First-principles data

Formula  Space group  expt.  Functional  Volume [Å³/atom]
Ba2O6SnTa  Fm-3m, no. 225  -  MACE-MPA-0 (machine-learned potential)  15.4
CrF2 (chromium(II) fluoride)  P21/c, no. 14  volume 12.96 Å³/atom (diffraction)  PBE  13.8
BiGe2SbTe5  Cm, no. 8  -  PBE  32.9
YOI (yttrium oxyiodide)  P4/nmm, no. 129  -  SevenNet-l3i5+D3(BJ) (machine-learned potential)  23.4
S2Se2SnZr  P2/m, no. 10  -  PBE+D3(BJ)  23.6
AsI3 (arsenic triiodide)  R-3, no. 148  volume 40.19 Å³/atom (diffraction)  LDA  35.1
α-MoB2  P6/mmm  volume 8.14 Å³/atom (diffraction)  PBEsol  8.6
diamond-cubic Ge  Fd-3m  volume 22.63 Å³/atom (298 K, diffraction)  PBEsol  22.8